Simulation summary

## ScCo2Sn (space group Fm-3m), -1.5% biaxial strain in the (001) plane
DFT-HSE06 results
computed band gap Eg: 0.0 eV

## MgCdGe2P3As (space group P1)
HISS results
computed band gap Eg: 2.3 eV

## ZrIrAgAl (space group F-43m)
DFT-r2SCAN results
V/N: 17 Å³/atom

## C54 TiSi2, +1.2% [100] uniaxial strain
DFT-PBEsol results
wavenumber of the lowest-lying optical phonon at the Brillouin zone centre (negative if imaginary): 182.6 1/cm

## AlB2-type TiB2 (space group P6/mmm)
DFT-r2SCAN results
formation energy per atom: -1.1 eV atom⁻¹
observed: formation enthalpy -323.6 kJ/mol (298 K, oxygen bomb calorimetry)

## Mg3Zn4O7 (space group R3m)
DFT-r2SCAN results
direction-averaged hole mass mh (harmonic mean): 0.951 m₀

## GeZr2S3Se3 (space group P3m1), (10-10)-plane biaxial strain: +1.5%, cell clamped out of plane
DFT-HSE06 results
computed minimum direct band gap: 1.369 eV

## Pb4Cd2S3Se3 (space group C2/m), uniaxially strained by +2.25% along [010], zero transverse strain
PET-OMat-S (machine-learned potential) results
remark: without LO-TO splitting
highest-frequency Γ mode without LO–TO splitting: 195 1/cm